Within HSE06, InGa2AlO6 [Cm] (temperature: 300) is found to have a lattice thermal conductivity along c at 300 K by the Boltzmann equation in HSE06 of 10.90 W/(m K). Within r2SCAN, the (001) surface of SnIrTe [P21/c] is found to have a surface energy of 0.92 J/m2. Within HSE06+D3, rhombohedral ordered In0.5Ga0.5As0.5P0.5 [R3m] is found to have a volume of 23.4 Å³/atom. monoclinic ordered BeGeAs0.5P1.5 [C2] was studied in strained cells' levels (r2SCAN, without spin-orbit coupling), where its holes' deformation potential equals 1.8 eV. Within r2SCAN+rVV10, orthorhombic ScInSe3 [Cmc21] is found to have a density of 4.96 g/cm³, an energy above competing phases of 29 meV/atom and a cohesive energy of 4.29 eV/atom. orthorhombic NaSi2N3 [Cmc21] was studied in HSE06, where its volume equals 10.5 Å³/atom. Measurements on it find a volume of 10.59 Å³/atom (293 K, diffraction). TiRh2 [Cmmm] was studied in r2SCAN, where its energy of formation equals -0.76 eV/atom. tetragonal MgAl2SiN4 [I-42m] was studied in r2SCAN+rVV10, where its density equals 3.22 g/cm³, its energy above competing phases equals 42 meV/atom and its cohesive energy equals 5.67 eV/atom. The (123) surface of Y3Ru2Ga9 [Immm] was studied in r2SCAN, where its work function equals 4.06 eV. The (0001) surface plane of rhombohedral Y6ZrO12 [R-3] was studied in r2SCAN, where its surface energy equals 0.90 J/m2. The (201) surface of RbScF4 [Pmmn] was studied in r2SCAN+rVV10, where its surface energy equals 0.50 J/m2. Within r2SCAN, rhombohedral V5Ga2C3 [R-3m] is found to have a spin polarisation of the current, negative for the minority spin of 0.00 %, a lowest plasma frequency of any direction of 1.40 eV, a highest plasma frequency of any direction of 4.17 eV, a resistivity times mean free path of 14.7 10⁻¹⁶ Ω m², a resistivity times mean free path, along the best axis of 10.6 10⁻¹⁶ Ω m² and a resistivity times mean free path, along the worst axis of 66.6 10⁻¹⁶ Ω m².